Simulation summary

compound, space group, system, theory, remark, volume [Å³ per atom], measured
PdAu4Cu3Sn4, C2/m, -1.6% uniaxial strain along [010], PET-OMAD-S (machine-learned potential), -, 17.9, -
Na3V6N11, P4bm, -, r2SCAN+rVV10, -, 13.7, -
fluorite HfO2, -, -, SCAN, -, 10.5, volume = 11.15 Å³/atom (diffraction)
SrNi2Al9, P6/mmm, -, GGA-PBE, -, 17.8, -
GaAlNAs, P3m1, +4.5% uniaxial strain along [1-100], GGA-PBEsol, -, 16.7, -
MgHgZnO3, P3m1, -, revPBE, -, 14.2, -
Ti2AgIn, P4mm, -, GGA-PBEsol, -, 17.6, -
LiMnAsO5, P-1, -, PBE+U, -, 10.9, -
Sr2Zr2P3Cl3, Amm2, at 2 GPa, GGA-PBE, -, 23.6, -
zinc-blende AlAs, -, -3% biaxial strain in the (001) plane, GGA-PBEsol, -, 22.2, unstrained AlAs (F-43m): volume = 22.67 Å³/atom (diffraction)
NiPd, P-3m1, -1% uniaxial strain along [11-20], CHGNet 0.3.0 (machine-learned potential), -, 13.3, -
GeSiCSn, R3m, -, DFT-LDA, -, 16.9, -
Al2InN3, P-3m1, -, DFT-LDA, -, 9.5, -
ScGe2SbTe5, P3m1, +3% biaxial strain in the (0001) plane, DFT-LDA, -, 29.0, -
Ruddlesden–Popper Ba3Zr2O7, -, -, rigid-ion Morse (force field), -, 16.1, -
TiPtCuAl3, Amm2, -, r²SCAN, -, 14.5, -
Pb6MgSe7, R-3m, -, GGA-PBEsol, -, 27.2, -
CrMoN2, P-3m1, -2.25% biaxial strain in the (11-20) plane, GGA-PBE, doubtful, 8.9, -
Zn2PBr, R-3m, -, r²SCAN, -, 19.2, -
GaHF, F-43m, at 12 GPa, GGA-PBE, -, 10.5, -
In4AlGaSe3S3, Cm, at 1.5 GPa, DFT-LDA, -, 21.5, -
Sb2S3, C2/m, -, MACE-MPA-0+D3(BJ) (machine-learned potential), -, 24.4, "Sb2S3 (Pnma): volume = 24.33 Å³/atom (225 K, diffraction)"
Zn2BiBr, R3m, -, PBE+D3(BJ), -, 30.4, -
BaSnZrNbO6, F-43m, -, GGA-PBEsol, -, 13.8, -